First-principles data

* trigonal diyttrium dioxide sulfide: r2SCAN theoretical energy gap 3.41 eV [experiment: band gap 4.7 eV]
* NbIO6 [P21]: HSE06 theoretical minimum direct band gap 3.05 eV
* monoclinic aluminium antimonate [P2/c]: r2SCAN+rVV10 magnetic moment 0.00 μB/atom
* tetragonal AuPtNb (001) [P4mm]: r2SCAN specific surface energy 1.13 J/m²
* cubic RuTh (110) [Pm-3m]: r2SCAN+rVV10 specific surface energy 1.34 J/m²
* rock-salt barium monosulfide [Fm-3m], gap: HSE06, wavelength: 589, thickness: 500: r2SCAN with independent particles and HSE06's gap, at long wavelengths static refractive index in the independent-particle approximation 2.08, static birefringence Δn (IPA) 0.000 [experiment: refractive index 2.155 (at 589 nm, 298 K)]
* 1.6 µm (GeSi)(Si) film with a doping density of 2 × 10^15 cm^-3: VASP (mBJ) V_(BR) 49.5 V, electron drift velocity at the onset of breakdown 0.811 10⁷ cm/s, electric field for a hole ionisation coefficient of 10⁴ cm⁻¹ 0.367 MV/cm
* AlPO₄ with the CAN topology at 293 K and 1.8 bar, 10% CF4 in N2, emptied to 0.02 bar: VASP (PBE-D3) working capacity 0.215 mmol/g
* rock-salt thallium monoiodide: r2SCAN theoretical energy gap 2.47 eV [experiment: TlI (Cmcm): band gap 2.87 eV (single crystal, 2 K, polarised reflectance)]
* monoclinic Al₂SeS [P2/m]: r2SCAN+D4 ρ 2.90 g/cm^3, decomposition energy (negative if stable) 37 meV atom⁻¹
* orthorhombic Ca₄AsCl₅ [Immm]: r2SCAN+rVV10 magnetic moment 0.00 μB/atom
* orthorhombic RhSrGe (102) [Pnma]: r2SCAN specific surface energy 0.76 J/m²
* +0.6%-strained GaP with magnesium doping of 2×10¹³ cm⁻³: effective-mass theory with HSE06 parameters and dopant level (remark: the next with an even envelope) energy gap to the next level 32.6 meV
* +0.6%-strained InP with zinc doping of 5×10¹³ cm⁻³: VASP (r2SCAN) dopant binding energy EB 38.0 meV, r.m.s. radius 2.64 nm, freeze-out temperature 52.1 K
* Ba in 8 nm of Ga18In18N36: drift-diffusion with HSE06 capture coefficients and radiative matrix elements log₁₀ η_int at 10 A/cm² -1.95 %
* orthorhombic NiScB₄ [Cmmm]: r2SCAN heat of formation -0.60 eV per atom
* cubic TiSr₂GeO₆ [Fm-3m]: PBEsol ρ 5.73 g/cm^3
* rhombohedral Zr₄CsN₅ (0001) [R-3m]: r2SCAN+rVV10 workfunction 2.27 eV
* Mg2SnSe4 [I-4]: r2SCAN+rVV10 volume 27.5 Å^3/atom
* orthorhombic Th₂KTe₆ [Amm2]: PBE magnetic moment 0.00 μB/atom
* AgMo6S8 [R-3], (11-20) surface: r2SCAN specific surface energy 0.57 J/m²
* trigonal UCeCaO₆ [P3m1]: PBEsol heat of formation -3.29 eV per atom
* GaAs with Be impurities at 10^20.5 cm⁻³, grown at 900 °C under conditions corresponding to 0.7 on a scale from anion-poor (0) to anion-rich (1): HSE (33% exact exchange) defect energies in mass action (remark: in holes, at the solubility limit) log10 of the doping limit in cm⁻³ 19.91
* rhombohedral rubidium tribromoplumbate [R-3]: HSE06 theoretical minimum direct band gap 4.40 eV
* CuGaO₂:Mg (N_Mg = 10^20.1 cm⁻³, T_growth = 1100 °C, anion share = 0.8, Cu share = 1): our DFT code (r2SCAN) log10 of the hole concentration in cm⁻³ 20.18, log10 of the compensating charge concentration in cm⁻³ 15.91, dopant supersaturation -0.710 eV
* wolfram (310): PBE specific surface energy 3.76 J/m² [experiment: W (bcc, Im-3m): mean surface energy 2.8 J/m²]
* cubic actinium mononitride [Fm-3m]: r2SCAN, for its lowest face γs 0.52 J/m², ionization potential of the surface 2.63 eV
* cubic Zn₂B₃O₆ [I-43m]: r2SCAN volume 8.9 Å^3/atom
* SiGe:Ga (45% Ge, N_Ga = 10^20.22 cm⁻³, T_growth = 600 °C): our DFT code (r2SCAN) log10 of the hole concentration in cm⁻³ 20.22, log10 dopant solubility [cm^-3] 20.27, dopant supersaturation -0.0250 eV
* tetragonal AlPtThGe₂ (100) [I4mm]: r2SCAN+rVV10 specific surface energy 1.16 J/m²
* tetragonal CoPaSi₃ [I4mm]: r2SCAN ρ 8.11 g/cm^3, decomposition energy (negative if stable) 14 meV atom⁻¹, atomization energy per atom 5.57 eV per atom, N(EF) 0.59 per eV per atom
* hexagonal Sn₅BeIr₆B [P-62m]: PBEsol, harmonic PBEsol frequency of the lowest zone-center optical mode (imaginary given as negative) 73 1/cm, ω_max(Γ) (PBEsol, no NAC) 612 1/cm, lowest phonon frequency at cell-doubling q-points (PBEsol, negative if imaginary) 50 1/cm, PBEsol frequency of the most unstable phonon mode (negative, or 0 if no mode is unstable) 0 1/cm, PBEsol highest phonon frequency ω_max 613 1/cm, average phonon frequency (PBEsol) 196 1/cm